Simulation summary

| crystal | space group | functional | result | observed |
|---|---|---|---|---|
| BaTiN2 | P4/nmm | r2SCAN meta-GGA | total magnetic moment per atom 0.0 μB/atom | - |
| NaZnF3 | Pnma | HSE06 hybrid DFT | cell volume per atom 12 A^3/atom | volume = 11.72 Å³/atom (293 K, diffraction) |